Computed values

| Formula | Space group | Case | Theory | Result | observed |
|---|---|---|---|---|---|
| Y6Ir3Co2NiZn3 | Imm2 | - | DFT-PBEsol | density of states within about 0.4 eV of the Fermi level 0.691 states/eV per atom; energy of mixing from Y2IrCoZn and Y2IrNiZn in the Imm2 structure 0.433 meV/atom | - |
| Sr₂Zn₃InAl₄ | P4̄m2, no. 115 | neutral V_Al center (site 2 of 3), 30-atom supercell, referenced to the pure elements | DFT-r2SCAN | formation energy 1.55 eV | - |
| V₅MoSi₂ | P4̄m2, no. 115 | Ti_V center (site 1 of 2), 1 in every 20 substituted | DFT-HSE06 | substitution energy 0.45 eV | - |
| AuPb₃ | I4̄2m, no. 121 | - | PET-OMAD-S (machine-learned potential) | formation energy -0.05 eV per atom | formation enthalpy = -6.41 kJ/mol (at 298 K, by solution calorimetry in liquid lead) |